With r²SCAN, we obtain for Sc3ZnN in Pm-3m a mean atomic volume of 17 Å³/atom.
With r²SCAN+U, we obtain for CuO in C2/c, #15 a mean atomic volume of 10 Å³/atom. In the lab, CuO (Cc) shows a volume of 10.16 Å³/atom (diffraction).
Calculations on LaNiP2 in Pnma with r²SCAN yield a mean atomic volume of 19 Å³/atom.
Calculations on PdPtBe4B4 in Pmmm, #47 with r²SCAN yield a mean atomic volume of 9 Å³/atom.
With r²SCAN+U, we obtain for CrHfSbO6 in Pnc2, #30 a mean atomic volume of 11 Å³/atom.
With r²SCAN+rVV10, we obtain for K3BaPr4CuSeS8 in Pmm2, #25 a mean atomic volume of 29 Å³/atom.
With r²SCAN, we obtain for Tm3O4F in R-3m, #166 a mean atomic volume of 13 Å³/atom.
Calculations on Na3SnBi2 in P4/mmm, #123 with r²SCAN+rVV10 yield a mean atomic volume of 27 Å³/atom.